ordered Ga1.5Al0.5O3 (Cm), neutral Ga vacancy defect (v_Ga) (site 2 of 3), 40-atom supercell, referenced to the pure elements
functional: optB86b-vdW
remark: doubtful: it includes the strain energy of another functional's geometry
E_form: 9.4 eV

W4Nb(110) surface (I4/mmm), film thickness 4.5 Å
functional: DFT-PBEsol
surface energy per unit area: 3.3 J/m²

VNbTa2Ti2C6 (Amm2)
functional: DFT-PBEsol
average DOS within approximately ±0.4 eV of the Fermi level: 0.381 states/eV per atom
E_mix (ref. TiTaNbC3 and TiTaVC3, both I4mm): 6.261 meV atom⁻¹

InMgPO5 (P21/c)
functional: DFT-PBEsol
average distance d_avg from In to the 4 nearest atoms: 2.108 Å

ordered Ga0.2Al0.8As0.4P0.6 (P1)
functional: DFT-PBEsol
calculated density: 3.272 g/cm3
nearest-neighbor distance averaged over all atoms: 2.385 Å
a-axis length: 5.548 Å
unit-cell edge length b: 6.792 Å
length of lattice vector c: 6.796 Å
average distance d_avg from As to the 4 nearest atoms: 2.449 Å

RuIrCo (P3m1)
functional: MACE-MPA-0 (machine-learned potential)
remark: without LO-TO splitting
highest optical phonon frequency at Γ: 217 cm-1

polar orthorhombic zirconia(100) surface, film thickness 10.6 Å
functional: AM05
ionization energy: 6.8 eV

rocksalt calcium selenide(001) surface (Fm-3m), film thickness 11.8 Å
functional: DFT-PBEsol
CBM depth below vacuum: 2.8 eV
observed: CaSe (Fm-3m): electron affinity = 2.32 eV (temperature dependence of conductivity and thermionic emission)

cadmium aluminum selenide (CdAl2Se4) (C2)
functional: DFT-r2SCAN
remark: doubtful
hole conductivity effective mass (directional harmonic mean): 0.610 m_e

ordered Hf0.75Zr0.25N (P4/mmm), O at the N position (O_N) (next to 2 Hf and 4 Zr), site fraction 1/16
functional: DFT-PBEsol
average DOS within approximately ±0.4 eV of the Fermi level: 0.325 states/eV per atom

Ge3Si3N8 (P-6), O substituting for N (next to 3 Ge), 6.25% O
functional: PW91
remark: doubtful
total spin magnetic moment of the cell: 0.332 Bohr magnetons
largest single-site spin moment (m_max): 0.040 Bohr magnetons

ScInAl2N4 (P3m1)
functional: DFT-HSE06
computed bandgap: 2.7 eV